Ni2ZrSi2 (space group #139), under uniaxial strain of -0.75% in the [001] direction
functional: r2SCAN+rVV10
volume per atom: 13.5 Å3/atom
observed: unstrained Ni2ZrSi2 (I4/mmm): volume = 13.61 Å³/atom (diffraction)

Ta2GeP (space group #7)
functional: HSE06
calculated E_gap: 0.00 eV

PbHgCs2S4 (space group #5)
functional: r²SCAN
lowest zone-centre optic mode frequency (negative when imaginary): 32.88 cm-1
average ε∞: 5.161
long-wavelength index of refraction (isotropic average): 2.272

AgNa2AsO4 (space group #82)
functional: r²SCAN
calculated E_gap: 1.56 eV

RuCuAl2 (space group Fm-3m)
functional: r²SCAN
density: 6.946 g/cm^3
average distance from each atom to its closest neighbor: 2.570 Å
lattice parameter along the a axis: 5.935 Å
avg. NN distance at the Ru site (8 neighbors): 2.570 Å

ZnCuBa4 (space group #123)
functional: PBEsol
lowest zone-centre optic mode frequency (negative when imaginary): 24.05 cm-1

Ba3Bi2O5Se (space group P4/mmm)
functional: LAK
remark: doubtful: it includes the strain energy of another functional's geometry
formation enthalpy: -2.06 eV/atom

In4Ga2N3As3 (space group #25)
functional: HSE06
remark: without LO-TO splitting
ω_max(Γ): 494 cm-1

GaZn2Pt2 (space group #164)
functional: r2SCAN+SOC
volume per atom: 16.1 Å3/atom

chalcopyrite ZnSiP2 (space group #122), under uniaxial strain of -2% in the [110] direction
functional: HSE06
calculated direct gap Eg,dir: 2.068 eV
strain energy Es: 3.677 meV per atom
uniaxial stress (tension positive): -3.057 GPa
observed: unstrained ZnSiP2 (chalcopyrite, I-42d): smallest direct gap = 2.98 eV (A transition, pseudodirect material)

YbNi4Zn (space group F-43m)
functional: HSEsol
maximum local spin moment: 0.481 μ_B

AlZnSc2 (space group #123), +2% isotropic strain within the (110) plane
functional: r²SCAN
lattice parameter along the a axis: 3.353 Å
unit-cell parameter c: 6.924 Å
density: 3.889 g/cm^3
average distance from each atom to its closest neighbor: 2.892 Å
minimum first-shell distance around Zn: 2.875 Å
maximum distance from Zn to its first-shell neighbors: 2.929 Å

La2Mg (space group #63), +1% isotropic strain within the (001) plane
functional: PBEsol
average DOS within approximately ±0.2 eV of the Fermi level: 1.149 states/eV per atom
strain energy Es: 1.361 meV per atom
average in-plane stress (tensile positive): 0.611 GPa

VKCl6 (space group #216)
functional: PBEsol
calculated E_gap: 0.70 eV

Al3Ga2InAs6 (space group #156)
functional: PET-OMAD-S+D3(BJ) (machine-learned potential)
volume per atom: 23.0 Å3/atom

La2SiO5 (space group #141)
functional: HSE06
calculated direct gap Eg,dir: 3.687 eV